Computed values

Mg2Hg3Zn2S7 [R3m] | GGA-PBEsol | volume 22.8 Å³/atom
Pd$_{12}$AuSn$_3$ [P4/mmm], uniaxially strained by -1% along [001] | GGA-PBEsol | volume 15.5 Å³/atom
ordered PbCd$_3$Se$_2$Te$_{1.5}$S$_{0.5}$ [Fmm2] | HSE06 hybrid DFT | volume 33.3 Å³/atom
InGa$_3$N$_3$Sb [P3m1] | DFT-LDA | volume 16.0 Å³/atom
Li$_3$NbS$_2$Se$_2$ [Cmm2] | PET-OMat-S (machine-learned potential) | volume 29.6 Å³/atom
LuScMn$_4$C$_4$ [F222], biaxially strained by +3.6% in the (001) plane | GGA-PBEsol | volume 11.0 Å³/atom
AgNCO [P21/m] | PBEsol+D3(BJ) | volume 12.9 Å³/atom; vs experiment: volume 14.89 Å³/atom (diffraction)
KLiMg$_3$O$_4$ [Cm] | HSE06 hybrid DFT | volume 12.3 Å³/atom
TaCo2Al [Fm-3m], +1% biaxial strain in the (110) plane | GGA-PBEsol | volume 12.9 Å³/atom
FeCo5Al4 [P4/mmm], at 10 GPa | GGA-PBEsol | volume 10.7 Å³/atom
NiAs-type BaO [P63/mmc], -2.4% biaxial strain in the (11-20) plane | DFT-LDA | volume 19.1 Å³/atom
Hf$_3$Nb$_3$Pt$_2$ [Pmm2] | r2SCAN meta-GGA | volume 18.3 Å³/atom